DFT results

1. Cd₃GaC (space group Pm3̄m, No. 221): DFT (PBE) (remark: without LO-TO splitting) highest zone-center phonon 378 cm-1
2. RbNaBi2F8 (space group P2/m): DFT (PBEsol) (remark: without LO-TO splitting) highest zone-center phonon 430 cm-1
3. HgTe (mercuric telluride) (space group P3₂21, No. 154), (0001)-plane biaxial strain: +1%: DFT (PBEsol) (remark: without LO-TO splitting) highest zone-center phonon 169 cm-1 [experimental value: HgTe (zinc blende, F-43m): highest zone-centre phonon 116 cm⁻¹ (film, 1.5 K, resonant Raman scattering)]
4. Pb2ZrHfSe6 (space group Cm): DFT (PBEsol) (remark: without LO-TO splitting) highest zone-center phonon 285 cm-1